First-principles data

Within MACE-MPA-0 (machine-learned potential), TiSnS [P3m1] is found to have a heat of formation of -0.66 eV/atom.
MgZnO2 [Pmm2] was studied in DFT (PBE), where its V/N equals 12.4 A^3/atom.
Within DFT (PBEsol), PdGe2 [I4/mcm] is found to have a crystal density of 8.450 g/cm3, an average nearest-neighbor distance of 2.607 Å, a cell length a of 6.023 Å, a unit cell dimension c of 5.454 Å and an average distance from the Ge site to its 15 nearest neighbors of 3.047 Å.
Within DFT (r2SCAN), In3AlP2N2 [Imm2] is found to have a heat of formation of -0.24 eV/atom.
Within PBE+D3(BJ), TiPtTe4 [P2/m] is found to have a net magnetic moment μ of 0.04 μB/atom.
Within PBE+U, LiCoOSe [R3m] (at 4.5 GPa) is found to have a V/N of 12.1 A^3/atom.
Within GFN1-xTB (tight binding), beta-SiC is found to have a total energy with respect to the P63mc structure (form 1) of -16.02 meV per atom.
Within HSE06@PBE, orthorhombic NaOH (+1.5% biaxial strain in the (001) plane) is found to have a theoretical smallest direct gap of 4.742 eV.
Within DFT (LDA), TiMg [P4/mmm] (remark: doubtful) is found to have an E − E(CuPt-type) of 43.43 meV per atom.
Within DFT (LDA), fcc Ir [Fm-3m] (+0.75% biaxial strain in the (111) plane) is found to have a theoretical energy gap of 0.00 eV. In experiments on unstrained Ir (Fm-3m), the band gap is 0 eV (a metal, no gap).
RuCoAl2 [P4/mmm] (-2.4% biaxial strain in the (001) plane) was studied in DFT (PBEsol), where its theoretical energy gap equals 0.00 eV.
Within DFT (r2SCAN), SiSn [Fm-3m] is found to have a crystal density of 5.501 g/cm3, an average nearest-neighbor distance of 2.809 Å, a cell length a of 5.617 Å and a minimum Sn–neighbor distance d_min of 2.809 Å.